Computed values

Q: What does DFT (PBEsol) give for an Au_Cu center in lutetium copper arsenide (LuCuAs₂) (P4/nmm, No. 129) (1/8 substitution)?
A: The substitution energy is 0.48 eV.

Task: estimate the PBEsol+DMFT result for the (110) surface of indium vanadium oxide (In₂V₂O₇) (C2/m, No. 12) (slab thickness = 15.4 Å).
Answer: largest persistent d-electron local moment in the paramagnet 1.102 μB, largest instantaneous d-electron local moment 1.828 μB and mass enhancement factor 1.533

Task: estimate the TASK result for a Hᵢ⁰ center in antifluorite Na₂Se (cell size N_atoms = 24).
Answer: net spin magnetic moment per cell 1 μB and highest spin moment of any atom 0.173 μB

Q: What does DFT (r2SCAN) give for ytterbium magnesium germanide (YbMgGe) (Pnma, No. 62) (remark: doubtful)?
A: The electronic density of states near the Fermi level (within about 0.4 eV) is 4.897 states/eV per atom.

Q: What does WC give for a La_Ba center in Ba-Zn compound BaZn₂ (Imma, No. 74) (1/8 substitution) (remark: doubtful: it includes the strain energy of another functional's geometry)?
A: The substitution energy is -0.84 eV.

Q: What does DFT (r2SCAN) give for the (101̄0) surface of rhodium palladium arsenide (RhPdAs) (P6̄2m, No. 189) (slab thickness = 5.6 Å)?
A: The WF is 4.65 eV.

Task: estimate the DFT (LDA) result for a (110) surface slab of Sr-Mg-Au compound Sr₂MgAu (slab thickness of about 8 Å, indexed in the ordered cell, Au atoms nearest the surface replaced with Cu).
Answer: calculated bandgap energy 0.00 eV

Task: estimate the hybrid DFT (HSE06) result for a V_Tl⁰ center in Cs-Tl-Bi compound Cs₄TlBi₃ (Pmm2, No. 25) (cell size N_atoms = 32).
Answer: electronic density of states near the Fermi level (within about 0.4 eV) 0.351 states/eV per atom

Q: What does DFT (r2SCAN) give for an In_Si center in Si₂N₂O (Cmc2₁, No. 36) (1/16 substitution)?
A: The cell parameter a is 9.006 Å, the length of lattice vector b is 5.531 Å, the unit-cell edge length c is 4.910 Å, the average of the 4 shortest interatomic distances from the doping site is 2.043 Å and the ΔV/V (per-atom volumes) is 3.025 %.

Q: What does hybrid DFT (HSE06) give for Zn₄Sn₃SiP₈ (C2, No. 5)?
A: The volume per atom is 21.8 A^3/atom.

Q: What does DFT (LDA) give for a neutral In vacancy in YInAl2N4 (I-4) (40-atom cell, from the pure elements) (remark: doubtful: it includes the strain energy of another functional's geometry)?
A: The formation energy is 6.05 eV.

Task: estimate the hybrid DFT (HSE06) result for Cd substituting for Na in CsRbNa2S2 (P4mm) (1 in 8).
Answer: calculated max. energy gap near EF 2.643 eV and calculated energy of the lowest unoccupied state relative to the highest occupied state 0.000 eV

Q: What does DFT (r2SCAN) give for the (101̄0) surface of cesium potassium sodium telluride (CsKNa₂Te₂) (P3̄m1, No. 164) (slab thickness = 9.3 Å)?
A: The γ_surf is 0.50 J m-2.

Q: What does rVV10 give for a W_Mo center in rubidium sodium molybdenum oxide (Rb₃NaMo₂O₈) (P3̄m1, No. 164) (1/6 substitution) (remark: doubtful: it includes the strain energy of another functional's geometry)?
A: The substitution energy is -0.27 eV.

Task: estimate the hybrid DFT (HSE06) result for a Se_Mo center in wolframite-type MgMoO₄ (P2/c, No. 13) (1/4 substitution).
Answer: calculated max. energy gap near EF 3.779 eV and calculated energy of the lowest unoccupied state relative to the highest occupied state 3.779 eV
Experimentally, MgMoO4 (C2/m) has an optical gap of 4.97 eV (the energy at which the edge's Urbach tails converge, from 100 to 500 K, by optical absorption, on a single crystal).

Task: estimate the DFT (PBEsol) result for a Mn_Co center (site 3 of 3) in iridium cobalt silicide (IrCo₇Si₈) (R3, No. 146) (1/14 substitution).
Answer: electronic density of states near the Fermi level (within about 0.4 eV) 0.530 states/eV per atom

Q: What does DFT (r2SCAN) give for Ge substituting for O in rock-salt CaO (Fm-3m) (6.25% Ge)?
A: The cell parameter a is 4.893 Å, the average of the 6 shortest interatomic distances from the doping site is 2.663 Å and the ΔV/V (per-atom volumes) is 6.244 %.

Q: What does hybrid DFT (HSE06) give for a Ga_B center (site 5 of 5) in magnesium boride (MgB₇) (Imma, No. 74) (1/56 substitution)?
A: The substitution energy is 3.13 eV.

Task: estimate the PET-MAD-S 1.6 (machine-learned potential) result for a V_Nb⁰ center (site 2 of 3) in niobium germanide (Nb₁₀Ge₇) (P3̄1m, No. 162) (germanium-rich, 34 atoms/cell).
Answer: formation energy 1.12 eV

Task: estimate the DFT (r2SCAN) result for Mn3Rh2Se8 (C2/m) (remark: not the ground state).
Answer: cell parameter a 12.61 Å, length of lattice vector b 7.281 Å and unit-cell edge length c 6.538 Å

Q: What does hybrid DFT (HSE06) give for the Fe-Pd-Ni compound Fe₂PdNi₆ (C2/m, No. 12) (remark: doubtful: it includes the strain energy of another functional's geometry)?
A: The heat of formation is -0.17 eV per atom.

Task: estimate the HSE12s result for Ti₄AlSiN₂(112̄0) (P6̄m2, No. 187) (slab thickness = 7.4 Å) (remark: doubtful: it includes the strain energy of another functional's geometry).
Answer: γ_surf 2.32 J m-2

Q: What does hybrid DFT (HSE06) give for the (101) surface of Zr-Ti-Ag compound Zr₃Ti₂Ag (P4/mmm, No. 123) (slab thickness = 11.9 Å)?
A: The electronic density of states near the Fermi level (within about 0.2 eV) is 0.708 states/eV per atom.

Task: estimate the r2SCAN+SOC result for molybdenum carbide (Mo₂C) (P3̄1m, No. 162).
Answer: electronic density of states near the Fermi level (within about 0.4 eV) 0.620 states/eV per atom

Q: What does DFT (r2SCAN) give for the Mg-Pt-Pd compound MgPt₄Pd₄ (I4/mmm, No. 139)?
A: The bulk modulus is 203 GPa.

Task: estimate the DFT (r2SCAN) result for a (110) film of TaNi2Al (about 13 Å thick, with Pt for the outermost Ni).
Answer: WF 4.56 eV

Q: What does hybrid DFT (HSE06) give for the (101̄0) surface of magnesium lanthanum iridium germanide (MgLaIr₂Ge₂) (P3̄m1, No. 164) (slab thickness = 15.0 Å)?
A: The calculated bandgap energy is 0.00 eV.

Q: What does WC give for the (110) surface of Sc-V-Fe compound ScVFe₂ (P4/mmm, No. 123) (slab thickness = 4.1 Å) (remark: doubtful: it includes the strain energy of another functional's geometry)?
A: The γ_surf is 2.22 J m-2.

Q: What does DFT (r2SCAN) give for a Zn_Cu center (next to 10 Co and 2 Cu) in Co-Cu compound Co₃Cu₂ (Cm, No. 8) (1/12 substitution)?
A: The electronic density of states near the Fermi level (within about 0.4 eV) is 0.740 states/eV per atom, the spin polarization near EF is -63.52 %, the net spin magnetic moment per cell is 32.95 μB and the highest spin moment of any atom is 1.953 μB.

Task: estimate the DFT (r2SCAN) result for the (100) surface of Nb-In compound Nb₂In₅ (P4/mbm, No. 127) (slab thickness = 5.0 Å).
Answer: electronic density of states near the Fermi level (within about 0.2 eV) 0.727 states/eV per atom

Q: What does rVV10 give for a Snᵢ⁰ center in titanium tin platinum selenide (TiSnPt₂Se₈) (C2/m, No. 12) (supercell size: 24 atoms, reference: pure elements) (remark: doubtful: it relaxed to a cell whose proportions differ from the given one's by over 8%)?
A: The formation energy is 0.47 eV.

Task: estimate the DFT (r2SCAN) result for Ba₂Sc₂Au₂Te₃Se₃ (Pm, No. 6).
Answer: calculated bandgap energy 0.76 eV